Computed values

K₂NbO₆Ta (P4/mmm), Zr_Ta defect, 1/4 substitution | DFT-LDA | lattice constant a: 3.982 Å | c-axis lattice parameter: 7.965 Å | mean distance between the dopant and its 6 nearest neighbours: 2.060 Å | volumetric strain based on volume per atom: 1.718 %
AuBr (Fddd), under +2% of biaxial strain in the (110) plane | GGA-PBE | lattice constant a: 9.254 Å | b: 10.14 Å | c-axis lattice parameter: 11.05 Å
MoNbS₄ (P-6m2), Sb_S defect (next to 3 Nb), 6.25% Sb doping | rVV10 | lattice constant a: 3.268 Å | c-axis lattice parameter: 12.82 Å | mean distance between the dopant and its 3 nearest neighbours: 2.981 Å | volumetric strain based on volume per atom: 2.436 %
chalcopyrite silver indium diselenide (I-42d) | r²SCAN | lattice constant a: 6.148 Å | c-axis lattice parameter: 11.88 Å [lab value: a = 6.102, c = 11.69 Å (chalcopyrite, 298 K)]
delta-AuSn (P63/mmc), Bi substituting for Sn, 1 in 16 | r²SCAN | lattice constant a: 4.380 Å | c-axis lattice parameter: 5.602 Å | mean distance between the dopant and its 6 nearest neighbours: 2.968 Å | volumetric strain based on volume per atom: 1.003 %
Cs₂NiO₂ (I4/mmm) | GGA-PBEsol | lattice constant a: 4.352 Å | c-axis lattice parameter: 13.40 Å [lab value: a = 4.407, c = 13.561 Å (298 K, powder X-ray diffraction)]
CdGeO₆SnZn (R3), Al_Sn defect, 1/4 substitution | GGA-PBE | lattice constant a: 5.272 Å | c-axis lattice parameter: 15.05 Å | mean distance between the dopant and its 6 nearest neighbours: 1.952 Å | volumetric strain based on volume per atom: -4.822 %
HfO₈Ti₂Zr (Cm) | r²SCAN | lattice constant a: 10.85 Å | b: 3.892 Å | c-axis lattice parameter: 7.775 Å
ordered MoSe₁.₅Te₀.₅ (Pmc2₁) | PBE+D3(BJ) | lattice constant a: 3.333 Å | b: 5.759 Å | c-axis lattice parameter: 13.07 Å | mass density: 7.369 g cm⁻³ | average nearest-neighbor distance: 2.558 Å | average interlayer distance d: 6.533 Å
tetragonal lead monoxide | rev-vdW-DF2 | lattice constant a: 4.033 Å | mass density: 9.047 g cm⁻³ | average nearest-neighbor distance: 2.341 Å | average interlayer distance d: 5.038 Å [lab value: a = 3.98, c = 5.02 Å (tetragonal), density = 9.35 g/cm³ (litharge (tetragonal))]
AlGa₂N₃ (Imm2), Ti_Ga defect, 1/10 substitution | r²SCAN | lattice constant a: 3.155 Å | b: 9.473 Å | c-axis lattice parameter: 4.486 Å | mean distance between the dopant and its 4 nearest neighbours: 2.003 Å | volumetric strain based on volume per atom: 1.107 %
VNbO4 (P21) | GGA-PBEsol | lattice constant a: 5.527 Å | b: 4.703 Å | c-axis lattice parameter: 5.538 Å
half-Heusler ScNiSb (F-43m), Pb substituting for Sb, 1 in 8 | GGA-PBE | lattice constant a: 6.134 Å | mean distance between the dopant and its 4 nearest neighbours: 2.708 Å | volumetric strain based on volume per atom: 0.900 %
γ-diindium triselenide, Cd_In defect (5-fold site), 1/12 substitution | GGA-PBEsol | lattice constant a: 7.121 Å | c-axis lattice parameter: 19.34 Å | mean distance between the dopant and its 5 nearest neighbours: 2.748 Å | volumetric strain based on volume per atom: -1.180 %
C₃Ta₂Ti (I4/mmm) | GGA-PBEsol | lattice constant a: 3.113 Å | c-axis lattice parameter: 13.20 Å
Sb4Se3Te3 (Pm), Pb substituting for Sb (site 5 of 8), 1 in 16 | PBE+D3(BJ) | lattice constant a: 11.60 Å | b: 4.108 Å | c-axis lattice parameter: 12.28 Å | mean distance between the dopant and its 6 nearest neighbours: 3.122 Å | volumetric strain based on volume per atom: -0.015 %